DFT results

| Crystal | Space group | Case | Theory | Result | experiment |
|---|---|---|---|---|---|
| monoclinic HfGe<sub>2</sub>SiO<sub>8</sub> | Pm | -1.6% biaxial strain in the (001) plane | SevenNet-0 (machine-learned potential) | E<sub>strained</sub> − E<sub>unstrained</sub> 5.348 meV/atom; mean in-plane stress σ<sub>∥</sub> (positive = tensile) -5.309 GPa | - |
| monoclinic La<sub>2</sub>VOs<sub>2</sub>B<sub>2</sub> | C2/c | - | PBE | a-axis lattice constant 17.02 Å; b lattice parameter 6.051 Å; lattice constant c 10.25 Å; lattice parameter β (conventional cell) 116.1 ° | - |
| monoclinic CuIn<sub>2</sub>Sn<sub>2</sub> | C2/c | - | SevenNet-l3i5 (machine-learned potential) | frequency of the lowest Γ-point optical mode (negative values denote imaginary frequencies) 31.47 1/cm | - |
| NaSb | P21/c | +1.5% uniaxial strain along [100] | PBE | m<sub>h</sub>* (harmonic average over directions) 0.606 m0; E<sub>strained</sub> − E<sub>unstrained</sub> 0.254 meV/atom; uniaxial tensile stress (negative in compression) 0.285 GPa | - |
| tetragonal KLaSn<sub>2</sub>O<sub>6</sub> | P4/mmm | +3% uniaxial strain along [001], other dimensions held | PBE+D3(BJ) | CBM effective mass 0.18 m0 | - |
| IrPt2NiSi4 | Pm | -3% biaxial strain in the (100) plane | PBEsol | mean density of states in a window of roughly ±0.2 eV centred on E<sub>F</sub> 0.243 states/eV per atom; E<sub>strained</sub> − E<sub>unstrained</sub> 26.72 meV/atom; mean in-plane stress σ<sub>∥</sub> (positive = tensile) -10.41 GPa | - |
| Cu2CoSn | Fm-3m | - | WC | mean density of states in a window of roughly ±0.2 eV centred on E<sub>F</sub> 0.809 states/eV per atom; mean Fermi velocity ⟨v<sub>F</sub>⟩ 3.659 10⁵ m/s; DOS spin polarization near E<sub>F</sub> -47.50 %; maximum atom-resolved spin moment 0.946 Bohr magnetons | - |
| tetragonal HfTiVN<sub>3</sub> | I4mm | +2.4% biaxial strain in the (001) plane | r2SCAN | atomic volume 10.5 Å^3/atom | - |
| hexagonal MgAuGa | P-62m | - | r2SCAN | atomic volume 17.6 Å^3/atom | volume 17.62 Å³/atom (296 K, diffraction) |
| tetragonal In<sub>2</sub>GaAlSb<sub>4</sub> | P-4m2 | +3% uniaxial strain along [001] | PBE0 | calculated lowest direct band-gap energy E<sub>dir</sub> 1.202 eV | - |
| CdZn3O4 | Pm | - | r2SCAN | CBM effective mass 0.14 m0 | - |
| tetragonal Ba<sub>2</sub>TiNbO<sub>6</sub> | P4/mmm | - | r2SCAN | atomic volume 13.3 Å^3/atom | - |
| tetragonal SrSnBr<sub>4</sub> | P4/nmm | at 3 GPa | r2SCAN+rVV10 | calculated lowest direct band-gap energy E<sub>dir</sub> 2.941 eV | - |
| hexagonal ordered Ta<sub>0.2</sub>Nb<sub>0.8</sub>P | P-6m2 | +2% biaxial strain in the (0001) plane | PBEsol | atomic volume 15.9 Å^3/atom | - |
| rhombohedral ordered AlP<sub>0.5</sub>As<sub>0.5</sub> | R3m | -1.5% uniaxial strain along [0001] | PBE | atomic volume 22.0 Å^3/atom | - |
| MgRuP2 | R3m | - | r2SCAN+rVV10 | mean density of states in a window of roughly ±0.2 eV centred on E<sub>F</sub> 0.842 states/eV per atom; mean Fermi velocity ⟨v<sub>F</sub>⟩ 3.440 10⁵ m/s | - |